Task: estimate the HSE06@PBE result for the (1 1 0) facet of strontiofluorite (strontium fluoride) (thickness t = 4.1 Å).
Answer: VBM depth below vacuum 8.79 eV
When SrF2 (Fm-3m) is measured, the ionisation energy is 10.96 eV (printed as work function, Fermi energy plus half the gap).

Task: estimate the DFT (PBEsol) result for the (001) surface of Al4SiO8 (C2/m) (14.8 Å film).
Answer: VBM depth below vacuum 6.61 eV

Task: estimate the HSE06 hybrid DFT result for trigonal In2AlAs2Sb(11-20) (#156) (thickness t = 4.3 Å).
Answer: VBM depth below vacuum 5.58 eV

Q: What does PBE+D3(BJ) give for beta-silicon nitride(0001) (thickness t = 5.8 Å)?
A: The VBM depth below vacuum is 5.96 eV.

Task: estimate the RPBE result for a neutral Te monovacancy (V_Te) (next to 3 Bi) in a sheet of Bi3SbSe3Te3 (20-atom supercell) (remark: doubtful).
Answer: VBM depth below vacuum 4.70 eV

Task: estimate the HSE06 hybrid DFT result for wurtzite indium nitride(10-10) (thickness t = 6.2 Å).
Answer: VBM depth below vacuum 5.70 eV

Q: What does DFT-LDA give for CuPt-ordered InP0.5As0.5(11-20) (thickness t = 6.3 Å)?
A: The VBM depth below vacuum is 5.22 eV.

Task: estimate the r2SCAN meta-GGA result for rhombohedral CdZnSeTe(11-20) (#160) (thickness t = 10.9 Å).
Answer: VBM depth below vacuum 5.72 eV

Q: What does DFT (PBEsol) give for monoclinic MgZn2O3(1 0 0) (#5) (thickness t = 14.5 Å)?
A: The VBM depth below vacuum is 5.58 eV.

Task: estimate the HSE06@PBE result for a sheet of Sb4P3I3 (remark: doubtful).
Answer: VBM depth below vacuum 5.47 eV

Q: What does DFT (PBEsol) give for a (001) film of aluminum nitride (around 10 angstroms thick, outermost aluminum swapped out for scandium)?
A: The VBM depth below vacuum is 2.50 eV.

Task: estimate the DFT (PBE) result for rhombohedral CdMnSe2(11-20) (#160) (thickness t = 4.3 Å).
Answer: VBM depth below vacuum 4.87 eV

Task: estimate the PBE+D3 result for a (11-20) film of ordered Cd0.25Zn0.75S (~8 Å thick, indexed on the ordered crystal's axes, outermost S replaced by O).
Answer: VBM depth below vacuum 5.97 eV

Q: What does HSE06@PBE give for orthorhombic ordered ZnSe0.5Te0.5(1 0 0) (#31) (thickness t = 6.2 Å)?
A: The VBM depth below vacuum is 6.19 eV.

Q: What does DFT (PBEsol) give for a sheet of ordered Al0.75Ga0.25Te?
A: The VBM depth below vacuum is 4.89 eV.

Q: What does rSCAN give for a sheet of rhombohedral antimony(III) telluride (#166) (2 ML)?
A: The VBM depth below vacuum is 4.73 eV.

Task: estimate the DFT (PBEsol) result for a (10-10) film of lithium chloride (around 14 angstroms thick, outermost chlorine swapped out for bromine).
Answer: VBM depth below vacuum 6.83 eV

Task: estimate the r2SCAN meta-GGA result for the (10-10) surface of wurtzite MgTe (P63mc) (7.9 Å film).
Answer: VBM depth below vacuum 6.15 eV

Task: estimate the r2SCAN meta-GGA result for tetragonal STO(1 0 0) (#140) (thickness t = 5.6 Å).
Answer: VBM depth below vacuum 5.71 eV
In the lab, SrTiO3 (cubic perovskite, Pm-3m) shows an ionisation energy of 7.5 eV ((001) face, photoelectron spectroscopy).

Task: estimate the PBEsol+D3 result for a sheet of trigonal ordered AlSe0.5S0.5 (#164) (1L) (remark: doubtful).
Answer: VBM depth below vacuum 6.04 eV

Q: What does DFT (PBEsol) give for trigonal ordered GaP0.5As0.5(11-20) (#156) (thickness t = 4.0 Å)?
A: The VBM depth below vacuum is 5.66 eV.

Q: What does DFT (PBEsol) give for the (11-20) surface of CdHgTe2 (P3m1) (6.9 Å film)?
A: The VBM depth below vacuum is 5.32 eV.

Task: estimate the r2SCAN meta-GGA result for monoclinic CdBiS2Br(0 1 0) (#12) (thickness t = 6.0 Å).
Answer: VBM depth below vacuum 5.86 eV

Q: What does DFT-LDA give for orthorhombic Ga2AlAs2Sb(1 0 0) (#31) (thickness t = 6.2 Å)?
A: The VBM depth below vacuum is 5.06 eV.

Q: What does DFT (PBE) give for α-quartz silica(0001) (thickness t = 9.1 Å)?
A: The VBM depth below vacuum is 8.34 eV.
Experimentally, SiO2 (amorphous) has an ionisation energy of 9.4 eV.

Task: estimate the PW91 result for the (11-20) surface of TaGe2Sb (R3m) (3.7 Å film).
Answer: VBM depth below vacuum 4.89 eV

Q: What does DFT (PBEsol) give for the (11-20) surface of InAlN2 (P3m1) (5.0 Å film)?
A: The VBM depth below vacuum is 5.25 eV.

Q: What does PBE0@PBE give for a sheet of monoclinic ordered W0.5Mo0.5O3 (#6) (2 ML) (remark: doubtful)?
A: The VBM depth below vacuum is 10.27 eV.

Task: estimate the MS2 result for gamma-tellurium dioxide(0 1 0) (#19) (thickness t = 10.2 Å).
Answer: VBM depth below vacuum 5.98 eV

Q: What does DFT (PBE) give for the (110) surface of Mg3ZnO4 (P4/mmm) (8.5 Å film)?
A: The VBM depth below vacuum is 4.86 eV.

Q: What does DFT (PBEsol) give for cubic VNiP(1 1 0) (#216) (thickness t = 3.8 Å) (remark: doubtful)?
A: The VBM depth below vacuum is 4.68 eV.

Q: What does DFT (PBE) give for the (11-20) surface of CuPt-ordered Ga2AsSb (R3m) (8.5 Å film)?
A: The VBM depth below vacuum is 4.74 eV.